{"formula": "AsSBr", "sg": "No. 186", "xc": "r²SCAN+D3(BJ)", "remark": "without LO-TO splitting", "highest optical phonon frequency at Γ [cm⁻¹]": 333}
{"formula": "Co2ZnSn", "sg": "Fm-3m", "xc": "DFT (PBEsol)", "remark": "without LO-TO splitting", "highest optical phonon frequency at Γ [cm⁻¹]": 232}
{"formula": "Li2ZnSi", "sg": "No. 216", "xc": "PET-OMAD-S (machine-learned potential)", "remark": "without LO-TO splitting", "highest optical phonon frequency at Γ [cm⁻¹]": 400}
{"formula": "Y2Fe2Ga", "sg": "No. 71", "case": "constrained to the Y2Ru2Ga lattice", "xc": "DFT (r2SCAN)", "remark": "without LO-TO splitting", "highest optical phonon frequency at Γ [cm⁻¹]": 208}
{"formula": "Sr2SF2", "sg": "No. 164", "xc": "vdW-DF-C09", "remark": "without LO-TO splitting", "highest optical phonon frequency at Γ [cm⁻¹]": 291}
{"formula": "BaTiMnAs2O", "sg": "No. 47", "xc": "hybrid DFT (HSE06)", "remark": "doubtful; without LO-TO splitting", "highest optical phonon frequency at Γ [cm⁻¹]": 506}
{"formula": "Ti6RhNi", "sg": "No. 200", "xc": "hybrid DFT (HSE06)", "remark": "without LO-TO splitting", "highest optical phonon frequency at Γ [cm⁻¹]": 300}
{"formula": "Au4AgIn", "sg": "C2/m", "case": "-1.6% uniaxial strain along [001]", "xc": "hybrid DFT (HSE06)", "remark": "without LO-TO splitting", "highest optical phonon frequency at Γ [cm⁻¹]": 153}
{"formula": "TaNi2Si2", "sg": "No. 139", "case": "constrained to the HfNi2Si2 lattice", "xc": "DFT (r2SCAN)", "remark": "without LO-TO splitting", "highest optical phonon frequency at Γ [cm⁻¹]": 531}
{"formula": "AuAl", "sg": "No. 62", "xc": "PET-OMat-S (machine-learned potential)", "remark": "without LO-TO splitting", "highest optical phonon frequency at Γ [cm⁻¹]": 326}
{"formula": "LaCoNiP2", "sg": "No. 119", "xc": "HSE12", "remark": "doubtful: it relaxed to a cell whose proportions differ from the given one's by over 8%; without LO-TO splitting", "highest optical phonon frequency at Γ [cm⁻¹]": 312}
{"formula": "InGaAl2N4", "sg": "Pmm2", "xc": "DFT (r2SCAN)", "remark": "without LO-TO splitting", "highest optical phonon frequency at Γ [cm⁻¹]": 716}
{"formula": "K5AuBr4", "sg": "No. 12", "xc": "DFT (PBEsol)", "remark": "without LO-TO splitting", "highest optical phonon frequency at Γ [cm⁻¹]": 132}
{"formula": "NiSi2", "sg": "No. 225", "xc": "DFT (LDA)", "remark": "without LO-TO splitting", "highest optical phonon frequency at Γ [cm⁻¹]": 336}
{"formula": "MgGeAs2", "sg": "No. 122", "xc": "PET-OMAD-S (machine-learned potential)", "remark": "without LO-TO splitting", "highest optical phonon frequency at Γ [cm⁻¹]": 286}
{"formula": "MgCd5S2Te4", "sg": "No. 156", "case": "under 6 GPa pressure", "xc": "DFT (r2SCAN)", "remark": "without LO-TO splitting", "highest optical phonon frequency at Γ [cm⁻¹]": 411}
{"formula": "AgCNS", "sg": "Pnnm", "case": "+0.75% biaxial strain in the (001) plane", "xc": "hybrid DFT (HSE06)", "remark": "without LO-TO splitting", "highest optical phonon frequency at Γ [cm⁻¹]": 2255, "measured": "unstrained AgCNS (C2/c): highest zone-centre phonon = 2150 cm⁻¹ (powder, Raman)"}
{"formula": "AgTaWMo", "sg": "Cmm2", "xc": "PET-OMat-S (machine-learned potential)", "remark": "without LO-TO splitting", "highest optical phonon frequency at Γ [cm⁻¹]": 199}
{"formula": "CsPbBr3", "sg": "No. 167", "case": "(0001)-plane biaxial strain: -3%", "xc": "MACE-MPA-0+D3(BJ) (machine-learned potential)", "remark": "without LO-TO splitting", "highest optical phonon frequency at Γ [cm⁻¹]": 163}
{"formula": "ordered Sr2.5Ca0.5MgAg2", "sg": "No. 139", "case": "constrained to the BaSr5Mg2Ag4 lattice", "xc": "SevenNet-l3i5 (machine-learned potential)", "remark": "without LO-TO splitting", "highest optical phonon frequency at Γ [cm⁻¹]": 140}
{"formula": "SrBi2O4", "sg": "No. 12", "case": "(100) in-plane biaxial strain of +1.5%, no out-of-plane cell relaxation", "xc": "PET-OMAD-S+D3(BJ) (machine-learned potential)", "remark": "without LO-TO splitting", "highest optical phonon frequency at Γ [cm⁻¹]": 650}
{"formula": "Ba3MgO", "sg": "No. 221", "case": "(001)-plane biaxial strain: +1%", "xc": "DFT (r2SCAN)", "remark": "without LO-TO splitting", "highest optical phonon frequency at Γ [cm⁻¹]": 150}
{"formula": "SrCuAsF", "sg": "No. 129", "case": "shear strain of +3.38% between the [100] and [001] directions", "xc": "DFT (PBEsol)", "remark": "without LO-TO splitting", "highest optical phonon frequency at Γ [cm⁻¹]": 290}
{"formula": "MgSe2", "sg": "No. 12", "xc": "DFT (PBEsol)", "remark": "without LO-TO splitting", "highest optical phonon frequency at Γ [cm⁻¹]": 268}